First-principles data

With PBEsol, we obtain for InGa2P2Sb (Imm2) (-1.5% uniaxial strain along [010]) (remark: without LO-TO splitting) a highest-frequency Γ mode without LO–TO splitting of 333 cm-1. Calculations on ZrAl7 (Fm-3m) with PET-MAD-S 1.6 (machine-learned potential) (remark: without LO-TO splitting) yield a highest-frequency Γ mode without LO–TO splitting of 324 cm-1. With PBEsol, we obtain for In5N2PAs2 (R3m) (remark: without LO-TO splitting) a highest-frequency Γ mode without LO–TO splitting of 506 cm-1. With MACE-MPA-0 (machine-learned potential), we obtain for SnWO5 (Amm2) (cell parameters taken from IrWO5) (remark: without LO-TO splitting) a highest-frequency Γ mode without LO–TO splitting of 1000 cm-1. With HSE06+D3, we obtain for F (C2/m) (external pressure of 1.5 GPa) (remark: without LO-TO splitting) a highest-frequency Γ mode without LO–TO splitting of 1104 cm-1. With PBEsol, we obtain for TiNbAlC (P-6m2) (remark: without LO-TO splitting) a highest-frequency Γ mode without LO–TO splitting of 659 cm-1. With rVV10, we obtain for SrClI (P3m1) (remark: without LO-TO splitting) a highest-frequency Γ mode without LO–TO splitting of 174 cm-1. Calculations on KIrS2 (R-3m) with PET-MAD-S 1.6+D3(BJ) (machine-learned potential) (remark: without LO-TO splitting) yield a highest-frequency Γ mode without LO–TO splitting of 317 cm-1. Calculations on SnSeS4 (P2/m) with LDA (remark: without LO-TO splitting) yield a highest-frequency Γ mode without LO–TO splitting of 351 cm-1. Calculations on hcp Ir with PBEsol+SOC (remark: without LO-TO splitting) yield a highest-frequency Γ mode without LO–TO splitting of 203 cm-1. Calculations on SrMgO2 (P3121) with rigid-ion Morse (force field) (remark: without LO-TO splitting) yield a highest-frequency Γ mode without LO–TO splitting of 665 cm-1. With PBEsol, we obtain for BaCu2SiS4 (I-42m) (cell parameters taken from SrCu2SiS4) (remark: without LO-TO splitting) a highest-frequency Γ mode without LO–TO splitting of 535 cm-1. With PBEsol, we obtain for Ag2Rh5 (I4/mmm) (remark: without LO-TO splitting) a highest-frequency Γ mode without LO–TO splitting of 239 cm-1. With r2SCAN+D3(BJ)-ATM, we obtain for YScGa2N4 (P4mm) (remark: without LO-TO splitting) a highest-frequency Γ mode without LO–TO splitting of 800 cm-1. With HSE06, we obtain for ZrTa2C (P63/mmc) (remark: without LO-TO splitting) a highest-frequency Γ mode without LO–TO splitting of 654 cm-1. Calculations on Cd2HgZnS4 (R3m) (uniaxial [1-100] strain of +2%) with PET-OMat-S (machine-learned potential) (remark: without LO-TO splitting) yield a highest-frequency Γ mode without LO–TO splitting of 302 cm-1. Calculations on Ca2CuO3 (Immm) with optB88-vdW (remark: without LO-TO splitting) yield a highest-frequency Γ mode without LO–TO splitting of 625 cm-1. Experiment gives it a highest zone-centre phonon of 670 cm⁻¹ (powder, FTIR transmission). With PBEsol, we obtain for AgZnVSO3 (P1) (remark: without LO-TO splitting) a highest-frequency Γ mode without LO–TO splitting of 854 cm-1. With r2SCAN, we obtain for Mg3Zn2Se2Te3 (R3m) ((10-10) biaxial strain, ε = +1%) (remark: without LO-TO splitting) a highest-frequency Γ mode without LO–TO splitting of 315 cm-1. Calculations on PbCdSnS3 (P3m1) (+1.5% biaxial strain in the (0001) plane) with PBEsol (remark: without LO-TO splitting) yield a highest-frequency Γ mode without LO–TO splitting of 236 cm-1. With PBEsol, we obtain for BaRu2S4O2 (C2) (on the lattice of CaRu2S4O2) (remark: without LO-TO splitting) a highest-frequency Γ mode without LO–TO splitting of 601 cm-1. With PBEsol, we obtain for Zn2PBr (I-42d) (-1% uniaxial strain along [001]) (remark: without LO-TO splitting) a highest-frequency Γ mode without LO–TO splitting of 409 cm-1. Calculations on ordered AlAs0.6Sb0.4 (Imm2) with PET-MAD-S 1.6 (machine-learned potential) (remark: without LO-TO splitting) yield a highest-frequency Γ mode without LO–TO splitting of 356 cm-1. With r2SCAN+D3(BJ), we obtain for Zr3S2Se4 (R3) (remark: without LO-TO splitting) a highest-frequency Γ mode without LO–TO splitting of 306 cm-1.